Within optB86b-vdW, WP (P-6m2) (at 2.5 GPa) is found to have an electronic density of states near the Fermi level (within about 0.2 eV) of 0.382 states/eV per atom and a Fermi velocity averaged over the Fermi surface of 6.779 10⁵ m/s.

Within PBE, Si₂GeSn (P3m1) (+2.25% strain along the [11-20] axis, no transverse cell relaxation) is found to have a mean nearest-neighbour distance of 2.498 Å, a shortest Sn–X distance (X in the first shell) of 2.577 Å and a longest Sn bond length in the first coordination shell of 2.639 Å.

Within r2SCAN, AuIn2 (Fm-3m) is found to have a mean atomic volume of 23.7 Å^3/atom. Measurements on AuIn2 (Fm-3m) find a volume of 22.91 Å³/atom (diffraction).

Within WC, ScInN₂ (P4/mmm) is found to have a mean atomic volume of 12.0 Å^3/atom.

Within PET-OMat-S (machine-learned potential), CuPt-ordered Ga₂PAs (+0.8% uniaxial deformation along [0001]) is found to have a mean atomic volume of 22.4 Å^3/atom.

Mg2SnGeO6 (R3) (+2% biaxial strain in the (11-20) plane) was studied in PBE+D3(BJ), where its average electron effective mass equals 0.30 m_e.

Within SevenNet-l3i5 (machine-learned potential), Cd2TeS (P4/mmm) is found to have a Hill-averaged shear modulus GH of 25.32 GPa, a VRH-averaged elastic modulus E of 66.81 GPa, a c11 of 94.31 GPa, a c12 of 46.57 GPa, a c13 of 41.68 GPa and a c33 of 106.3 GPa.

AlCoRuTa (P4mm) was studied in PBEsol, where its bulk elastic modulus equals 225 GPa.

Sn₃ZrS₈ (R-3m) was studied in r2SCAN, where its mean atomic volume equals 23.8 Å^3/atom.

Within PBE, FeMnCo₃Si₃ (P-31m) is found to have a ΔEf of -0.39 eV/atom.

Within LDA, Al₃In₂As₅ (R3m) (+3% (0001) biaxial strain, out-of-plane dimension fixed) is found to have a direction-averaged hole mass mh (harmonic mean) of 0.079 m_e, an E_strained − E_unstrained of 20.68 meV/atom and a mean in-plane stress (negative in compression) of 4.359 GPa.

Within HSE06@PBE, Ga₅In₃TeSe₇ (Cm) is found to have a computed Eg of 1.10 eV.